Calculated properties

PET-OMAD-S (machine-learned potential) predicts that ordered In0.5Al0.5N in R3m has a formation enthalpy of -0.64 eV per atom. GGA-PBEsol predicts that CaMgGe2O6 in R-3 has a bulk modulus B_0 of 113 GPa. GGA-PBEsol gives O3-NaCoO2 (at 7.5 GPa) (remark: without LO-TO splitting) a highest Γ-point phonon frequency of 603 cm^-1. Experimentally, NaCoO2 (alpha, three-layer hexagonal cell, R-3m) at ambient pressure has a highest zone-centre phonon of 586.4 cm⁻¹ (powder, 300 K, Raman). r²SCAN gives HfZr2N3 in I4/mmm an elastic stiffness constant C33 of 541.3 GPa, an elastic stiffness constant C44 of 126.6 GPa, a direction-averaged Drude plasma frequency of 7.220 eV, an ab-plane unscreened plasma frequency of 8.129 eV, an unscreened plasma frequency along c of 4.924 eV and a product of resistivity and electron mean free path, averaged over directions of 8.681 10⁻¹⁶ Ω m². PW91 predicts that HfNbN in P3m1 has a volume per atom of 14.6 Å³/atom. GGA-PBEsol predicts that ZrLi in Pm-3m (on the lattice of ZrRu) has an average distance from each atom to its closest neighbor of 2.799 Å and an avg. NN distance at the Li site (8 neighbors) of 2.799 Å. GGA-PBEsol predicts that ScAl2N3 in I-4m2 has a modulus of rigidity (Hill average) of 69.62 GPa, a Young's modulus (Voigt–Reuss–Hill average) of 184.9 GPa, an elastic stiffness constant C11 of 329.4 GPa, an elastic stiffness constant C12 of 57.50 GPa and an elastic stiffness constant C13 of 148.8 GPa. PW91 gives zinc-blende BeSe in F-43m a calculated E_g (direct) of 4.369 eV. Experiment gives it a smallest direct gap of 5.5 eV (zincblende, direct gap at zone centre).